With GGA-PBEsol, we obtain for GaInAs2 (P3m1) a density of 5.459 g/cm³, a mean distance to the nearest neighbour of 2.502 Å, a lattice constant a of 4.142 Å, a lattice constant c of 6.848 Å and a mean distance from the As site to its 4 nearest neighbours of 2.548 Å.

With GGA-PBEsol, we obtain for LiAuRe2O8 (I-4) a density of 7.465 g/cm³, a mean distance to the nearest neighbour of 1.847 Å, a lattice constant a of 5.374 Å, a lattice constant c of 10.85 Å and a mean distance from the Li site to its 8 nearest neighbours of 2.473 Å.

With GGA-PBEsol, we obtain for SnZrPb₂O₆ (Amm2, No. 38) a density of 8.528 g/cm³ and a mean distance to the nearest neighbour of 2.134 Å.

Calculations on Lu₂YLaO₆ (R32, No. 155) with GGA-PBE yield a density of 7.756 g/cm³, a mean distance to the nearest neighbour of 2.197 Å, a lattice constant a of 5.891 Å, a lattice constant c of 14.40 Å and a mean distance from the Lu site to its 6 nearest neighbours of 2.196 Å.

Calculations on AlIn₄Sb₅ (I-4, No. 82) with GGA-PBE yield a density of 5.177 g/cm³, a mean distance to the nearest neighbour of 2.786 Å, a lattice constant a of 10.35 Å, a lattice constant c of 6.552 Å and a mean distance from the Sb site to its 4 nearest neighbours of 2.838 Å.

Calculations on Nb₂SnPb₃O₉ (P-3m1, No. 164) with GGA-PBEsol yield a density of 7.854 g/cm³, a mean distance to the nearest neighbour of 2.102 Å, a lattice constant a of 5.759 Å, a lattice constant c of 7.878 Å and a mean distance from the Pb site to its first shell of neighbours of 2.794 Å.

With GGA-PBE, we obtain for AuCu3-type In₃Sc (Pm-3m, No. 221) a density of 6.907 g/cm³, a mean distance to the nearest neighbour of 3.211 Å, a lattice constant a of 4.541 Å and a mean distance from the In site to its 12 nearest neighbours of 3.211 Å. Experimentally, it has a = 4.477 Å (Cu3Au type).

With GGA-PBEsol, we obtain for Mg₃CdS₃Te (P3m1, No. 156) a density of 3.331 g/cm³, a mean distance to the nearest neighbour of 2.500 Å, a lattice constant a of 4.172 Å, a lattice constant c of 13.53 Å and a mean distance from the Mg site to its 4 nearest neighbours of 2.561 Å.

Calculations on titanium orthosilicate (TiSiO₄) (Cmmm, No. 65) with GGA-PBEsol yield a density of 4.258 g/cm³, a mean distance to the nearest neighbour of 1.825 Å, a lattice constant a of 6.236 Å, a lattice constant b of 6.292 Å, a lattice constant c of 2.782 Å and a mean distance from the Ti site to its 6 nearest neighbours of 1.938 Å.

Calculations on Co₆Fe (Cmcm, No. 63) with GGA-PBEsol yield a density of 8.902 g/cm³, a mean distance to the nearest neighbour of 2.274 Å, a lattice constant a of 6.966 Å, a lattice constant b of 5.648 Å, a lattice constant c of 7.765 Å and a mean distance from the Fe site to its 10 nearest neighbours of 2.345 Å.

With GGA-PBEsol, we obtain for RbYS2 (R-3m) a density of 3.745 g/cm³, a mean distance to the nearest neighbour of 2.877 Å, a lattice constant a of 4.019 Å, a lattice constant c of 22.68 Å and a mean distance from the Rb site to its 6 nearest neighbours of 3.278 Å. In the lab, RbYS2 (R-3m) shows a = 4.044 Å (X-ray diffraction).

Calculations on BiBa₆Na₂SbO₁₂ (R-3, No. 148) with GGA-PBE yield a density of 5.993 g/cm³, a mean distance to the nearest neighbour of 2.290 Å, a lattice constant a of 10.46 Å, a lattice constant c of 12.22 Å and a mean distance from the Ba site to its 8 nearest neighbours of 2.852 Å.

With GGA-PBEsol, we obtain for Rb4ZrSe4 (P-43m) (-2% biaxial strain in the (110) plane) a density of 3.828 g/cm³, a mean distance to the nearest neighbour of 2.935 Å, a shortest distance from Zr to its first shell of neighbours of 2.523 Å, a longest distance from Zr to its first shell of neighbours of 2.524 Å and a strain normal to the (110) plane of 1.871 %.

Calculations on lanthanum gallate (LaGaO₃) (I4/mcm, No. 140) with GGA-PBE yield a density of 7.047 g/cm³, a mean distance to the nearest neighbour of 2.092 Å, a lattice constant a of 5.527 Å, a lattice constant c of 7.919 Å and a mean distance from the Ga site to its 6 nearest neighbours of 1.995 Å. In experiments on LaGaO3 (perovskite, Pnma), the density is 7.208 g/cm³ (from unit-cell volume).

Calculations on YAg (Pm-3m, No. 221) with r²SCAN yield a density of 6.845 g/cm³, a mean distance to the nearest neighbour of 3.142 Å, a lattice constant a of 3.628 Å and a mean distance from the Ag site to its 8 nearest neighbours of 3.142 Å. Experimentally, YAg (Pm-3m) has a = 3.62 Å (CsCl type, 298 K).

With DFT-LDA, we obtain for tetragonal hafnium oxide a density of 11.07 g/cm³, a mean distance to the nearest neighbour of 2.051 Å, a lattice constant a of 3.527 Å, a lattice constant c of 5.075 Å and a shortest distance from Hf to another atom of 2.051 Å. As measured, HfO2 (phase not stated) has a density of 10.01 g/cm³.